Computed values

[DFT-PBE] wurtzite indium mononitride (P6_3mc), point defect N_{i}[0], periodic cell with 36 atoms: largest shift of a host atom = 0.610 Å
[DFT (r2SCAN)] Al2In2AsSb3 (Amm2): transverse speed of sound in a polycrystal = 2.402 km/s, elastic Debye temperature = 254.9 K
[DFT-PBE] NiCuO4 (Imma): largest spin moment on one atom = 0.323 μB
[DFT-PBE] CdZn4S4Te (R3m): formation energy = -0.63 eV/atom
[DFT (LDA)] nickel monogermanide (NiGe), (100) thin film, film thickness ~8 Å: density of states within about 0.2 eV of the Fermi level = 0.565 states/eV per atom
[PBE+D4] Ag2Cu2Al (I4mm), (110) face, 4.2 Å slab: work function = 4.56 eV
[MACE-MPA-0 (machine-learned potential)] Cs2InAlBr4Cl2 (I4/mmm), (100) face, 11.9 Å slab (remark: doubtful: the cell's symmetry or starting geometry may have kept it from a lower structure): surface energy = 0.13 J/m2
[DFT-PBE] Ge4Si (C2/m), (100) surface, 5.7 Å film, hydrogen-capped (remark: doubtful: the cell's symmetry or starting geometry may have kept it from a lower structure): electron affinity = 3.27 eV
[PBEsol+D3(BJ)] GeSSe (P3m1), free-standing 2D crystal, layer count 1 (remark: doubtful): ionization potential = 5.95 eV
[DFT-PBEsol] 2H delafossite copper(I) aluminate: lattice constant a = 2.851 Å, lattice constant c = 11.29 Å [measured: a = 2.858, c = 11.293 Å (diffraction)]
[PBE+D3] rutile MgF2 (P42/mnm), neutral F vacancy, under -2.4% of biaxial strain in the (001) plane, 24-atom cell (remark: doubtful: a missing or small moment may come from starting with too little spin, or none): net spin moment of the cell = 0.000 μB, largest spin moment on one atom = 0.000 μB
[DFT (r2SCAN)] ordered NaBr0.25Cl0.75 (Pm-3m) (remark: doubtful: the differences between the cells may be largely numerical noise or rounding): volume = 23.0 Å³/atom
[PBE+D4] Al2BN3, free-standing 2D crystal: formation energy = -0.90 eV/atom
[DFT-PBEsol] CsNaK2Cl4 (Amm2) (remark: doubtful: the cell and its end members may not have kept one structure): energy of mixing from CsKCl2 and NaKCl2 in the Cmcm structure = 36.31 meV/atom
[PBE+D4] Al4BSbAs4 (Imm2) (remark: doubtful: it includes the strain energy of another functional's geometry): energy of mixing from Al4BSb5 and Al4BAs5 in the Imm2 structure = -26.08 meV/atom
[HSE06@PBE] Y2TaNbO8 (C2), point defect N_{O} (site 4 of 4), 1 in every 16 substituted: computed widest gap near the Fermi level = 2.613 eV, computed gap between filled and empty levels = 2.117 eV, net spin moment of the cell = 1 μB, largest spin moment on one atom = 0.252 μB
[DFT-PBEsol] SiGe5 (I-4m2), (100) surface, 8.0 Å film, hydrogen-capped: surface energy relative to the bulk and H2 molecules = 0.338 J/m²
[DFT-PBE] YScInN3 (I4mm): lattice constant a = 3.341 Å, lattice constant c = 14.17 Å, density = 6.105 g/cm³, mean distance to the nearest neighbour = 2.273 Å, shortest distance between two atoms = 2.225 Å
[rev-vdW-DF2] hafnium(III) nitride (HfN) (P6_3mc): volume = 14.6 Å³/atom [measured: HfN (Fm-3m): volume 11.53 Å³/atom (diffraction)]
[PBEsol+U] titanium orthosilicate (TiSiO4) (Cmmm), (010) face, 12.7 Å slab: ionization potential = 7.65 eV
[DFT-PBEsol] CaCdPb (P-62m), (10-10) surface, 6.7 Å film: surface energy = 0.85 J/m2
[rev-vdW-DF2] β-manganese monoboride, (001) face, 6.1 Å slab: magnetic moment = 0.75 μB/atom
[SCAN] RuIrO4 (Cmmm), point defect Ru_{Ir}[0], 24-atom supercell at -1.5% (100) epitaxial strain ({110} in tetragonal indexing), pure-element chemical potentials (remark: doubtful: it includes the strain energy of another functional's geometry): formation energy = -0.94 eV
[DFT (r2SCAN)] HfNbAlC (P-3m1), (10-10) face, 11.1 Å slab: density of states within about 0.2 eV of the Fermi level = 0.533 states/eV per atom